Computed values

At the PBE+U level, Mg3FeAlO6 (R3m) shows a unit cell dimension a of 3.230 angstrom and a length of lattice vector c of 40.70 angstrom. According to DFT-LDA, Ti2Ag (I4/mmm) ([110] axis strained uniaxially by +1.5%) has a unit cell dimension a of 2.869 angstrom, a length of lattice vector c of 11.71 angstrom, a density of 7.015 g/cm³, a nearest-neighbor distance averaged over all atoms of 2.764 angstrom, a min. Ti–1NN distance of 2.726 angstrom and a distance from titanium to the furthest atom in its first coordination sphere of 2.869 angstrom. Experiment gives unstrained Ti2Ag (MoSi2 type (C11b), I4/mmm) a = 2.96, c = 11.85 Å (converted to the accepted unit cell). According to DFT (PBE), ordered Ta0.8Nb0.2C (R-3m) (-1.5% biaxial strain parallel to (0001)) has a unit cell dimension a of 3.120 angstrom, a length of lattice vector c of 39.22 angstrom, a density of 13.21 g/cm³, a nearest-neighbor distance averaged over all atoms of 2.222 angstrom, a min. C–1NN distance of 2.215 angstrom and a distance from carbon to the furthest atom in its first coordination sphere of 2.235 angstrom. At the DFT (PBE) level, CuPt-ordered In0.5Ga0.5Sb (pressurized to 6 GPa) shows a unit cell dimension a of 4.363 angstrom, a length of lattice vector c of 21.47 angstrom, a density of 6.023 g/cm³, a nearest-neighbor distance averaged over all atoms of 2.637 angstrom, a min. Ga–1NN distance of 2.594 angstrom and a distance from gallium to the furthest atom in its first coordination sphere of 2.639 angstrom. According to DFT (PBE), NiAs-type manganese selenide has a unit cell dimension a of 3.784 angstrom, a length of lattice vector c of 6.156 angstrom, a density of 5.826 g/cm³, a nearest-neighbor distance averaged over all atoms of 2.672 angstrom, a min. Se–1NN distance of 2.672 angstrom and a distance from selenium to the furthest atom in its first coordination sphere of 2.672 angstrom. Experiment gives MnSe (P63/mmc) a = 3.87, c = 6.3 Å (NiAs type, powder, 4.2 K, neutron diffraction). Experiment gives MnSe (Fm-3m) a density of 5.45 g/cm³. At the DFT (PBEsol) level, CoAl (R-3m) shows a unit cell dimension a of 2.682 angstrom, a length of lattice vector c of 11.51 angstrom, a density of 5.970 g/cm³, a nearest-neighbor distance averaged over all atoms of 2.465 angstrom, a min. Al–1NN distance of 2.465 angstrom and a distance from aluminum to the furthest atom in its first coordination sphere of 2.682 angstrom. Experiment gives CoAl (cubic, Pm-3m) a density of 6.04 g/cm³ (theoretical density). At the DFT (PBEsol) level, corundum-type titanium(III) oxide (R-3c) shows a unit cell dimension a of 5.043 angstrom, a length of lattice vector c of 13.88 angstrom, a density of 4.683 g/cm³, a nearest-neighbor distance averaged over all atoms of 2.000 angstrom, a min. Ti–1NN distance of 2.000 angstrom and a distance from titanium to the furthest atom in its first coordination sphere of 2.056 angstrom. In the lab, it shows a = 5.149, c = 13.642 Å (corundum, 298 K) and a density of 4.486 g/cm³ (298 K). At the DFT (PBE) level, TaWN2 (P3m1) (-0.8% biaxial strain parallel to (0001)) shows a unit cell dimension a of 3.028 angstrom, a length of lattice vector c of 12.55 angstrom, a density of 13.09 g/cm³, a nearest-neighbor distance averaged over all atoms of 1.982 angstrom, a min. W–1NN distance of 1.963 angstrom and a distance from tungsten to the furthest atom in its first coordination sphere of 2.103 angstrom. At the rev-vdW-DF2 level, GaAsP2Se6 (P21) shows a unit cell dimension a of 6.681 angstrom, a b of 7.450 angstrom, a length of lattice vector c of 9.923 angstrom, a density of 4.576 g/cm³, a nearest-neighbor distance averaged over all atoms of 2.316 angstrom and a conventional unit-cell parameter β of 91.36 degrees. At the DFT (PBEsol) level, calcite-type chromium borate shows a unit cell dimension a of 4.568 angstrom, a length of lattice vector c of 14.17 angstrom, a density of 4.312 g/cm³ and a nearest-neighbor distance averaged over all atoms of 1.502 angstrom. When it is measured, a = 4.573, c = 14.23 Å (diffraction). According to r2SCAN meta-GGA, Cd5SnS5Se (P3m1) (pressurized to 0.5 GPa) has a unit cell dimension a of 4.191 angstrom, a length of lattice vector c of 21.27 angstrom, a density of 4.722 g/cm³, a nearest-neighbor distance averaged over all atoms of 2.565 angstrom and an average distance from the Sn site to its 4 nearest neighbors of 2.828 angstrom. At the DFT (PBE) level, KLaTi2O6 (I-42m) (+0.8% biaxial strain in the (001) plane) shows a unit cell dimension a of 5.576 angstrom, a length of lattice vector c of 7.890 angstrom, a density of 5.005 g/cm³, a nearest-neighbor distance averaged over all atoms of 2.107 angstrom, a min. O–1NN distance of 1.972 angstrom and a distance from oxygen to the furthest atom in its first coordination sphere of 1.993 angstrom. According to DFT (PBEsol), CoAg2Cu (Pmm2) (+1.5% biaxial strain in the (001) plane) has a unit cell dimension a of 2.701 angstrom, a b of 4.503 angstrom, a length of lattice vector c of 4.653 angstrom, a density of 9.927 g/cm³, a nearest-neighbor distance averaged over all atoms of 2.623 angstrom and a min. Co–1NN distance of 2.628 angstrom. According to rev-vdW-DF2, PdMoTe4 (P-3m1) (pressurized to 1.5 GPa) has a unit cell dimension a of 3.815 angstrom, a length of lattice vector c of 11.71 angstrom, a density of 8.017 g/cm³, a nearest-neighbor distance averaged over all atoms of 2.716 angstrom, a min. Mo–1NN distance of 2.767 angstrom and a distance from molybdenum to the furthest atom in its first coordination sphere of 2.767 angstrom. According to DFT (PBE), Co2GeSi (P21) (-0.5% uniaxial strain along [010]) has a unit cell dimension a of 4.535 angstrom, a b of 4.508 angstrom, a length of lattice vector c of 4.551 angstrom, a density of 7.802 g/cm³, a nearest-neighbor distance averaged over all atoms of 2.338 angstrom and a min. Si–1NN distance of 2.319 angstrom. According to DFT (PBEsol), AgAl (R-3m) has a unit cell dimension a of 2.915 angstrom, a length of lattice vector c of 13.20 angstrom, a density of 6.919 g/cm³, a nearest-neighbor distance averaged over all atoms of 2.769 angstrom, a min. Ag–1NN distance of 2.769 angstrom and a distance from silver to the furthest atom in its first coordination sphere of 2.915 angstrom. At the r2SCAN meta-GGA level, MgPb2TeO6 (Fm-3m) shows a unit cell dimension a of 7.985 angstrom, a density of 8.640 g/cm³ and a nearest-neighbor distance averaged over all atoms of 2.117 angstrom. Measurements on it find a = 7.994 Å (cubic, powder, 298 K). According to PBE+D3(BJ), TaWS4 (P-6m2) (+2% biaxial strain in the (0001) plane) has a unit cell dimension a of 3.292 angstrom, a length of lattice vector c of 11.98 angstrom, a density of 7.281 g/cm³, a nearest-neighbor distance averaged over all atoms of 2.451 angstrom, a min. W–1NN distance of 2.437 angstrom and a distance from tungsten to the furthest atom in its first coordination sphere of 2.437 angstrom. According to rev-vdW-DF2, PbGeMo2Te6 (R3) (+3% biaxial strain in the (0001) plane) has a unit cell dimension a of 7.462 angstrom, a length of lattice vector c of 18.90 angstrom, a density of 6.765 g/cm³, a nearest-neighbor distance averaged over all atoms of 2.786 angstrom, a min. Pb–1NN distance of 3.075 angstrom and a distance from lead to the furthest atom in its first coordination sphere of 3.589 angstrom. According to DFT-LDA, potassium bifluoride (I4/mcm) (-2.4% biaxial strain parallel to (110)) has a unit cell dimension a of 5.447 angstrom, a length of lattice vector c of 6.350 angstrom, a density of 2.756 g/cm³, a nearest-neighbor distance averaged over all atoms of 1.506 angstrom, a min. K–1NN distance of 2.598 angstrom and a distance from potassium to the furthest atom in its first coordination sphere of 2.635 angstrom. When unstrained KHF2 (tetragonal, I4/mcm) is measured, a = 5.681, c = 6.824 Å. When unstrained KHF2 (α, I4/mcm) is measured, the density is 2.37 g/cm³ (relative density). According to DFT (PBE), Ta2WC3 (I4/mmm) has a unit cell dimension a of 3.142 angstrom, a length of lattice vector c of 13.35 angstrom, a density of 14.67 g/cm³ and a nearest-neighbor distance averaged over all atoms of 2.210 angstrom. At the DFT (PBE) level, BiRuO3 (R3c) shows a unit cell dimension a of 5.795 angstrom, a length of lattice vector c of 12.74 angstrom, a density of 9.627 g/cm³, a nearest-neighbor distance averaged over all atoms of 2.129 angstrom, a min. O–1NN distance of 2.066 angstrom and a distance from oxygen to the furthest atom in its first coordination sphere of 2.078 angstrom. At the DFT (PBEsol) level, cubic double perovskite Sr2FeCoO6 shows a unit cell dimension a of 7.550 angstrom, a density of 5.957 g/cm³ and a nearest-neighbor distance averaged over all atoms of 2.039 angstrom. At the DFT (PBE) level, V3Fe3Sn2 (P-6m2) ([0001] axis strained uniaxially by +3%) shows a unit cell dimension a of 5.513 angstrom, a length of lattice vector c of 4.538 angstrom, a density of 7.755 g/cm³, a nearest-neighbor distance averaged over all atoms of 2.552 angstrom, a min. Fe–1NN distance of 2.468 angstrom and a distance from iron to the furthest atom in its first coordination sphere of 3.045 angstrom.